DFT results

formula & symmetry & system & experiment & method & computed smallest direct gap [eV] \\
\hline
ScAlN$_{2}$ & #156 & - & - & GW (G0W0@PBE) & 4.471 \\
Bi$_{5}$Sb$_{3}$Te$_{12}$ & #6 & - & - & DFT (PBE) & 0.701 \\
hexagonal CdTe & - & - & CdTe (wurtzite, P63mc): band gap 1.53 eV (nanostructure, micro-photoluminescence) & r²SCAN+D3(BJ) & 1.285 \\
CGeSi14 & P-42m & - & - & HSE06@PBE & 0.885 \\
GeTe & - & sheet & - & HSE06@PBE & 1.204 \\
Al4P2AsSb & P-42m & - & - & PBE+D3 & 0.581 \\
Ge$_{2}$SSe & #31 & +1.2% biaxial strain in the (010) plane & unstrained Ge2SSe (alloy, Pnma): smallest direct gap 1.38 eV (polarised absorption and photoreflectance) & DFT (LDA) & 0.843 \\
LaNbO$_{4}$ & #14 & - & LaNbO4 (C2/c): optical gap 4.35 eV (from a fit that allows for excitons, at an unstated temperature, by diffuse reflectance, on a powder) & HSE06@PBE & 4.029 \\
Ta$_{2}$O$_{5}$ & #59 & - & Ta2O5 (Amm2): band gap 4.0 eV (powder, diffuse reflectance) & HSE06@PBE & 4.694 \\
Ga3AlN4 & P3m1 & - & Ga3AlN4 (alloy, P63mc): band gap 3.95 eV (film, 106 nm, 300 K, spectroscopic ellipsometry) & PBE0@PBE & 4.143 \\
MoTe$_{2}$ & - & atomically thin sheet, -1.6% uniaxial strain in its plane, at right angles to a shortest lattice vector & - & HSE06@PBE & 1.814 \\
InAlP2 & R3m & +2% biaxial strain in the (0001) plane, other dimensions held & Al0.5In0.5P (alloy, F-43m): smallest direct gap 2.69 eV (film, 5 K) & vdW-DF-cx & 1.115 \\
antifluorite Mg$_{2}$Pb & - & - & - & r²SCAN+D3(BJ) & 0.751 \\
Y$_{3}$AlN$_{4}$ & #65 & - & - & HSE06@PBE & 1.555 \\
RbBr & Pm-3m & +6.75% shear strain between [001] and [110] & unstrained RbBr (Fm-3m): band gap 7.5 eV (at an uncertain temperature) & DFT (r2SCAN) & 4.960 \\
InGaS$_{2}$ & #187 & on the lattice of InGaSe2 & - & HSE06@PBE & 1.203 \\
BaCl2 & Pnma & -3.6% biaxial strain in the (001) plane & - & HSE06@PBE & 6.007 \\
Hf$_{2}$ZrO$_{6}$ & #164 & - & - & GW (G0W0@PBE) & 5.193 \\
Sc4InN5 & R-3m & +2.4% biaxial strain in the (0001) plane, other dimensions held & - & r²SCAN+rVV10 & 1.934 \\
Hg$_{3}$Bi$_{2}$S$_{2}$Cl$_{8}$ & #12 & - & band gap 3.26 eV (optical measurement) & r²SCAN+rVV10 & 3.376 \\
Zr3GeO8 & Immm & -1% uniaxial strain along [010] & - & PBE0@PBE & 4.629 \\
t-ZrO$_{2}$ & - & +1.12% shear strain between [110] and [001] & ZrO2 (tetragonal, P42/nmc): smallest direct gap 5.87 eV (film, nanostructure, 5 nm layers in Al2O3 nanolaminate, Al2O3 absorption subtracted, optical transmission and reflection) & GW (G0W0@LDA) & 5.887 \\
InS & - & sheet, +1.6% biaxial strain in its plane & - & hybrid DFT (HSE06) & 2.708 \\
AlSc$_{2}$N$_{3}$ & #71 & - & - & DFT (r2SCAN) & 2.078 \\
HgCd7S6Se2 & Cm & - & - & DFT (PBE) & 0.619 \\
Al$_{2}$B$_{3}$N$_{5}$ & #160 & - & - & LAK & 4.811 \\
PtZrTiS6 & - & sheet & - & PBE+rVV10L & 1.175 \\
MgCdGe$_{2}$O$_{6}$ & #146 & - & - & DFT (PBE) & 2.383 \\
SiGe$_{5}$N$_{8}$ & #6 & -3% biaxial strain in the (010) plane & - & DFT (LDA) & 3.002 \\
Mg$_{2}$In$_{2}$O$_{5}$ & #194 & +2% biaxial strain in the (11-20) plane, other dimensions held & - & DFT (PBEsol) & 1.412 \\
Pb$_{2}$ZrTiO$_{6}$ & #25 & +0.75% biaxial strain in the (010) plane & - & DFT (PBEsol) & 2.312 \\
Hf$_{2}$S$_{3}$Se & - & atomically thin sheet, +0.75% uniaxial strain in its plane, at right angles to a shortest lattice vector & - & RPBE & 1.152 \\